Computed values

Q: What does DFT-PBE give for ZrWC$_2$(11-20) surface (space group No. 187) (film thickness 6.1 Å)?
A: The calculated bandgap is 0.00 eV.

Q: What does DFT-PBE give for a neutral germanium vacancy (site 4 of 6) in SnSi$_5$Ge$_6$ (space group No. 156) (36-site supercell, all Δμ = 0 relative to the elemental phases)?
A: The formation enthalpy is 2.55 eV.

Q: What does PET-OMat-S (machine-learned potential) give for the (100) surface of WRuN (space group P4/nmm) (7.0 Å film)?
A: The γ$_{surf}$ is 2.94 J/m².

Q: What does DFT-PBEsol give for a neutral Al vacancy in RuAl2 (space group P4/mmm) (24-atom cell)?
A: The density of electronic states g(E) within roughly 0.4 eV on either side of the Fermi level is 0.444 states/eV per atom.

Task: estimate the DFT-PBE result for VCoNiSi$_3$(11-20) surface (space group No. 160) (film thickness 7.6 Å).
Answer: workfunction 4.63 eV

Q: What does DFT-PBE give for a neutral lead vacancy in rock-salt lead telluride (space group No. 225) (32 atoms per supercell) (remark: doubtful)?
A: The net μ$_{spin}$ per cell is 0.499 Bohr magnetons and the largest on-site spin moment is 0.053 Bohr magnetons.

Task: estimate the DFT-PBE result for Ti$_2$PdZn (space group No. 99) (remark: without LO-TO splitting).
Answer: ω$_{max}$(Γ) 287 cm-1

Task: estimate the r2SCAN+D3(BJ) result for NbW$_3$S$_3$Se$_4$Te (space group No. 8).
Answer: calculated bandgap 0.00 eV

Q: What does DFT-PBE give for CsO$_3$Cl(100) surface (space group No. 31) (film thickness 6.6 Å)?
A: The mean NN distance is 1.841 angstrom, the geometric slab thickness excluding atomic radii is 5.339 angstrom and the min. internuclear distance is 1.504 angstrom.

Q: What does DFT-PBE give for a neutral gallium-on-aluminum antisite defect (site 2 of 2) in Ga$_2$AlAs$_3$ (space group No. 6) (24 atoms per supercell)?
A: The mean outward relaxation of the nearest neighbours around the defect is 0.012 angstrom and the displacement d$_{max}$ of the most displaced host atom is 0.013 angstrom.

Q: What does PET-MAD-S 1.6 (machine-learned potential) give for the (100) surface of In5PAs4 (space group I-4m2) (8.6 Å film)?
A: The γ$_{surf}$ is 0.59 J/m².

Q: What does hybrid DFT (HSE06) give for alpha-cristobalite silica(001) surface (film thickness 7.0 Å)?
A: The calculated lowest direct bandgap is 5.347 eV.
As measured, bulk SiO2 (P42/mnm) has an optical gap of 8.75 eV (single crystal, 290 K, optical absorption threshold).

Q: What does DFT (r2SCAN) give for MgMn6Ge6 (space group P6/mmm)?
A: The density of electronic states g(E) within roughly 0.4 eV on either side of the Fermi level is 0.432 states/eV per atom and the largest on-site spin moment is 2.534 Bohr magnetons.
When it is measured, the ordered moment is 2.02 μB (for Mn, 1.4 K, neutron powder diffraction).

Q: What does DFT-PBEsol give for N substituting for S (3-fold site) in Sr2MgB2S6 (space group C2/m) (1 in 18)?
A: The net μ$_{spin}$ per cell is 1 Bohr magnetons and the largest on-site spin moment is 0.315 Bohr magnetons.

Task: estimate the HSE06@PBE result for the (001) facet of lithium aluminum oxide (LiAlO$_2$) (space group No. 92) (film thickness 4.7 Å).
Answer: calculated lowest direct bandgap 5.096 eV

Task: estimate the DFT-PBEsol result for MgZnO$_2$(11-20) surface (space group No. 156) (film thickness 4.9 Å).
Answer: valence band maximum below the vacuum level 5.74 eV

Q: What does DFT-PBE give for a neutral selenium vacancy in a sheet of Ga$_2$SeS (36 atoms per supercell) (remark: doubtful)?
A: The electron affinity is 4.55 eV.

Q: What does DFT (LDA) give for a 2D form of In$_6$Se$_5$S (space group No. 8) (1-layer)?
A: The electron affinity is 4.53 eV.

Q: What does DFT-PBE give for NbSb$_3$O$_{10}$ (space group No. 8)?
A: The effective mass of electrons is 0.48 m0.

Q: What does RPBE give for the (010) facet of niobium(V) oxide (Nb$_2$O$_5$) (space group No. 59) (film thickness 12.9 Å)?
A: The valence band maximum below the vacuum level is 5.63 eV.
Experiment gives Nb2O5 (phase not stated) an ionisation energy of 7.79 eV.

Q: What does DFT-PBE give for a slab cut parallel to the (110) plane of IrCuAl$_2$ (ca. 8 Å thick, outermost aluminum exchanged for titanium)?
A: The net magnetic moment μ is 0.00 μ_B/atom.

Q: What does hybrid DFT (HSE06) give for a 2D form of cadmium bromide (CdBr$_2$)?
A: The valence band maximum below the vacuum level is 8.15 eV.

Q: What does DFT-PBEsol give for a substitutional carbon impurity at the nitrogen site in layered hexagonal aluminum nitride (site fraction 1/24)?
A: The energy of substitution is 4.66 eV.

Task: estimate the AM05 result for Au substituting for Pt (next to 3 Ge, 4 Pd and 3 Si) in Pt2Pd2GeSi3 (space group Pm) (12.5% Au).
Answer: density of electronic states g(E) within roughly 0.4 eV on either side of the Fermi level 0.285 states/eV per atom

Q: What does DFT-PBE give for Cd$_4$Hg$_2$STe$_5$ (space group No. 156)?
A: The cell parameter a is 4.605 angstrom and the c-axis lattice parameter is 22.52 angstrom.

Q: What does DFT-PBEsol give for a neutral tellurium vacancy in a sheet of hafnium ditelluride (HfTe$_2$) (36-atom simulation cell, Te-rich chemical potentials)?
A: The formation enthalpy is 2.35 eV.

Task: estimate the MACE-MPA-0 (machine-learned potential) result for CeZr3O8 (space group Pm-3m).
Answer: θ$_D$ from the mean sound velocity 534.0 K

Q: What does DFT-PBE give for Pt$_3$ZnNi$_2$ (space group No. 12)?
A: The mean Zn–neighbor distance (12 nearest neighbors) is 2.707 angstrom and the mean Ni–neighbor distance (12 nearest neighbors) is 2.689 angstrom.

Task: estimate the LAK result for lead oxalate (PbC$_2$O$_4$) (space group No. 2) (remark: doubtful: it includes the strain energy of another functional's geometry).
Answer: enthalpy of formation -1.43 eV/atom
Experiment gives it a formation enthalpy of -851.4 kJ/mol (298 K).

Q: What does DFT-PBEsol give for Pb$_2$SSe (space group No. 156)?
A: The effective mass of electrons is 0.27 m0.

Task: estimate the PBEsol+D3 result for Ga$_5$P$_2$As$_3$(11-20) surface (space group No. 160) (film thickness 7.9 Å) (remark: doubtful: it includes the strain energy of another functional's geometry).
Answer: γ$_{surf}$ 0.93 J/m²

Task: estimate the DFT-PBE result for a neutral germanium-on-tin antisite defect (next to 4 Ge) in SnSiGe$_2$ (space group No. 156) (32 atoms per supercell).
Answer: mean outward relaxation of the nearest neighbours around the defect -0.118 angstrom and displacement d$_{max}$ of the most displaced host atom 0.136 angstrom